When trigonal Cd<sub>2</sub>As<sub>2</sub>O<sub>5</sub> (space group P-3m1) is calculated with MACE-MPA-0 (machine-learned potential) (remark: doubtful: it includes the strain energy of another functional's geometry), the formation energy per atom is -0.92 eV atom⁻¹. When rhombohedral InGa<sub>3</sub>O<sub>6</sub> (space group R3) (uniaxially strained by +0.75% along [0001]) is calculated with GFN1-xTB (tight binding), the applied uniaxial stress (σ > 0 for tension) is 1.100 GPa. We ran revPBE on rhombohedral RuNiSi<sub>4</sub> (space group R-3m) and found that its electronic density of states near the Fermi level (within about 0.2 eV) is 0.355 states/eV per atom. We ran bond-order (force field) on wurtzite CdTe (space group P63mc) (-2% biaxial strain in the (11-20) plane) and found that its strain energy E<sub>s</sub> is 5.337 meV per atom and its avg. in-plane stress (+ = tension) is -1.254 GPa. We ran r2SCAN on zinc-blende copper(I) bromide ((111) in-plane biaxial strain of +1%) (remark: without LO-TO splitting) and found that its highest Γ-point phonon frequency is 131 cm⁻¹. In the lab, unstrained CuBr (F-43m) shows a highest zone-centre phonon of 138 cm⁻¹ (single crystal, 80 K, Raman). When rhombohedral LuSF (space group R-3m) is calculated with HSE06@PBE, the calculated direct gap E<sub>g</sub>,dir is 4.367 eV. When HfZrBr4Cl4 (space group P2) (+3% uniaxial strain along [100]) is calculated with CHGNet 0.3.0+D3(BJ) (machine-learned potential), the volume per atom is 28.6 Å3/atom. When tetragonal copper cadmium germanium selenide ((110) in-plane biaxial strain of +1.5%) is calculated with r2SCAN+D3(BJ) (remark: doubtful: the gap is so narrow that the bands may be crossed or inverted), the calculated E<sub>gap</sub> is 0.03 eV. In the lab, unstrained Cu2CdGeSe4 (tetragonal stannite, I-42m) shows a band gap of 1.2 eV (single crystal, 300 K, optical absorption). When rhombohedral Ge<sub>7</sub>S<sub>2</sub>Se<sub>5</sub> (space group R-3m) is calculated with MACE-MPA-0 (machine-learned potential), the min. optical phonon freq. at Γ (imag. as negative) is -59.99 cm⁻¹. When tetragonal KNaInHg (space group P4/nmm) is calculated with PBE, the ρ is 4.797 g/cc, the average nearest-neighbor distance ⟨d<sub>NN</sub>⟩ is 3.482 Å, the length of lattice vector a is 5.135 Å, the lattice constant c is 9.914 Å and the average K-site bond length (14 nearest neighbors) is 3.788 Å. We ran r2SCAN on tetragonal CaPd<sub>2</sub>Ge<sub>2</sub> (space group I4/mmm) ((001) in-plane biaxial strain of +1.5%) and found that its strain along the (001) plane normal is -1.804 %. When a 2D sheet of zirconium diselenide (ZrSe<sub>2</sub>) (uniaxial Δa/a<sub>0</sub> = +2.4%, with a the shortest lattice vector) is calculated with PBE0@PBE, the calculated direct gap E<sub>g</sub>,dir is 2.623 eV. We ran PBE on orthorhombic GaAlNAs (space group Pmm2) and found that its volume per atom is 16.6 Å3/atom. We ran PBEsol on monoclinic TaPO (space group C2/m) and found that its electronic density of states near the Fermi level (within about 0.4 eV) is 0.333 states/eV per atom. We ran LDA on trigonal Mo<sub>4</sub>SeTe<sub>7</sub> (space group P3m1) ((0001) in-plane biaxial strain of +1%) and found that its strain energy E<sub>s</sub> is 2.575 meV per atom and its avg. in-plane stress (+ = tension) is 1.673 GPa. When trigonal titanium dioxide (TiO<sub>2</sub>) (space group P3<sub>1</sub>21) (uniaxially strained by -0.5% along [11-20]) is calculated with rigid-ion Morse (force field), the volume per atom is 19.2 Å3/atom. In the lab, unstrained TiO2 (P42/mnm) shows a volume of 10.39 Å³/atom (diffraction). We ran PBEsol on orthorhombic sodium cobalt oxide (NaCoO<sub>2</sub>) (space group Pmmn) (uniaxially strained by +2% along [001]) and found that its maximum site-projected spin moment is 1.526 Bohr magnetons. When orthorhombic hafnium silicate (HfSiO<sub>4</sub>) (space group Cmmm) (external pressure of 1.5 GPa) is calculated with PBE0@PBE, the calculated direct gap E<sub>g</sub>,dir is 4.516 eV. We ran mBJ on cubic Mg<sub>3</sub>Y<sub>2</sub>Sb<sub>4</sub> (space group P-43m) and found that its harmonic mean of the directional hole effective masses is 0.460 m_0. We ran PBE0 on trigonal Ge<sub>3</sub>Si (space group P3m1) ((0001) in-plane biaxial strain of -1.5%) and found that its calculated direct gap E<sub>g</sub>,dir is 1.748 eV. We ran LDA on a 2D sheet of W<sub>2</sub>S<sub>3</sub>Se (ε = +3% along the shortest lattice translation, zero transverse strain) and found that its strain energy E<sub>s</sub> is 11.01 meV per atom and its uniaxial stress as force per unit width (positive for tension) is 4.094 N/m. We ran SevenNet-l3i5+D3(BJ) (machine-learned potential) on a 2D sheet of vanadium disulfide (VS<sub>2</sub>) (remark: without LO-TO splitting) and found that its highest Γ-point phonon frequency is 466 cm⁻¹. When monoclinic zirconium germanate (ZrGeO<sub>4</sub>) (space group P2<sub>1</sub>/c) is calculated with PBEsol (remark: without LO-TO splitting), the highest Γ-point phonon frequency is 774 cm⁻¹. Experiment gives ZrGeO4 (I41/a) a highest zone-centre phonon of 802 cm⁻¹ (powder, Raman spectroscopy). We ran PBE on orthorhombic NiCr<sub>2</sub>Sn<sub>2</sub> (space group Pnma) and found that its volume per atom is 17.1 Å3/atom.